## Be₂Zn₂Te₃Se (Pm)
DFT-HSE06 results
calculated band gap: 2.4 eV

## germanium(II) selenide (Imm2)
DFT-r2SCAN results
calculated band gap: 0.8 eV
measured: GeSe (orthorhombic, Pnma): band gap 1.14 eV (single crystal)

## HfZrTiS₃Se₃ (R3)
DFT (LDA) results
remark: doubtful: the gap is so narrow that the bands may be crossed or inverted
calculated band gap: 0.1 eV

## Sr2Pt2GaAl (Ibam)
DFT-HSE06 results
calculated band gap: 0.0 eV

## AlGaSi2O6 (P31m)
DFT-HSE06 results
calculated band gap: 5.6 eV

## YAu₆Al(010) surface (C2/m), 8.6 Å slab
DFT-HSE06 results
calculated band gap: 0.0 eV

## KNaSmNbO₅(100) surface (P4/nmm), 11.3 Å slab
DFT-PBEsol results
calculated band gap: 0.0 eV

## Ta2Se3 (P21/m), (010) surface, 10.1 Å film
DFT-r2SCAN results
calculated band gap: 0.2 eV